Computed values

Crystal; Space group; Case; Theory; Remark; Result; lab value
B19 TiPt; Pmma; +3% uniaxial strain along [010]; WC; -; volume per atom 15.4 Å³/atom; unstrained TiPt (Pm-3m): volume = 16.26 Å³/atom (diffraction)
CSe2; P4_2/mnm, tetragonal; at 1.5 GPa; PET-MAD-S 1.6+D3(BJ) (machine-learned potential); -; bulk modulus K 14 GPa; -
Hf5Ta6Ti3; Pm, monoclinic; -; HSE12s; -; average DOS within approximately ±0.4 eV of the Fermi level 0.870 states/eV per atom; -
CdO2S12Si4Sr4Zn; P-4, tetragonal; -; MACE-MPA-0 (machine-learned potential); without LO-TO splitting; highest optical phonon frequency at Γ 862 cm^-1; -
Po3TeY4; Pm-3m, cubic; -; mBEEF; -; average DOS within approximately ±0.2 eV of the Fermi level 0.605 states/eV per atom; -
C8H12N4; P-1, triclinic; at 2 GPa; r2SCAN+rVV10; -; calculated Eg (direct) 3.342 eV; -
CdHgSTe; R3m, rhombohedral; -1% biaxial strain in the (0001) plane; rev-vdW-DF2; -; lowest optical-branch frequency at the BZ center (negative for an imaginary mode) 15.30 cm^-1; -
MnO6SrTe; P312, trigonal; -; SevenNet-l3i5 (machine-learned potential); -; bulk modulus K 88 GPa; -
Mo3Se3Te5V; P3m1, trigonal; -; PBEsol+DMFT; -; "largest local d moment surviving at long times in the paramagnet 0.732 Bohr magnetons; largest instantaneous d-shell magnetic moment 1.966 Bohr magnetons; quasiparticle mass enhancement 1.729"; -
AsS3Tl3; R3m, rhombohedral; -0.8% biaxial strain in the (0001) plane; HSE06@PBE; -; calculated band gap 1.27 eV; -
Au2Ga3Zn; Pn-3m, cubic; -; optB88-vdW; doubtful; average DOS within approximately ±0.4 eV of the Fermi level 0.347 states/eV per atom; -
D019 Ir3W; -; -; HSE; -; volume per atom 14.2 Å³/atom; volume = 14.35 Å³/atom (diffraction)
Sr2SnTe3; P-3m1; -; r²SCAN; -; bulk modulus K 37 GPa; -
Zr2TiSn2Se10; P3m1; -; MACE-MPA-0 (machine-learned potential); doubtful: it includes the strain energy of another functional's geometry; E_form -0.87 eV/atom; -
SrPtCd6; P4/mmm; -; OFR2; -; average DOS within approximately ±0.2 eV of the Fermi level 0.496 states/eV per atom; -
CoCrRhSe4; Cm; spins parallel; GGA-PBEsol; -; "unit-cell parameter a 12.18 Å; cell length b 3.545 Å; c 6.061 Å; crystal density 7.545 g/cm3; mean nearest-neighbour distance 2.398 Å"; -
CoPd5; R32; at 3 GPa; rSCAN; -; calculated band gap 0.00 eV; -
ScHfIrCo; F-43m; -; GGA-PBEsol; -; "average DOS within approximately ±0.2 eV of the Fermi level 0.620 states/eV per atom; average electron speed at the Fermi level 3.712 10⁵ m/s; degree of spin polarisation around EF 4.30 %; Voigt–Reuss–Hill shear modulus 67.41 GPa; VRH-averaged elastic modulus E 179.2 GPa; C11 247.9 GPa"; -
MgCdZnHgTe4; Pmm2; -2% uniaxial strain along [010]; HSE; -; calculated Eg (direct) 1.413 eV; -
PtCoAl; P63/mmc; -; LDA; -; "average DOS within approximately ±0.2 eV of the Fermi level 0.916 states/eV per atom; degree of spin polarisation around EF -5.24 %; maximum local spin moment 0.397 Bohr magnetons"; -
wurtzite AlAs; P6_3mc, hexagonal; +2% uniaxial strain along [0001], other dimensions held; PBEsol+D3; -; "directionally averaged hole effective mass (harmonic mean) 0.274 m₀; strain energy Es 4.379 meV/atom; σ (uniaxial, tension positive) 3.001 GPa"; -
MgPb4SSe4; I4/m, tetragonal; -1% biaxial strain in the (001) plane; SG4; -; electron effective mass 0.19 m₀; -
Ga2SeTe; P6_3mc, hexagonal; +1.6% biaxial strain in the (0001) plane; PET-OMat-S+D3(BJ) (machine-learned potential); -; lowest optical-branch frequency at the BZ center (negative for an imaginary mode) 18.21 cm^-1; -
C3Ge3Si4; Cm, monoclinic; +1% biaxial strain in the (100) plane; GFN1-xTB (tight binding); -; calculated band gap 0.17 eV; -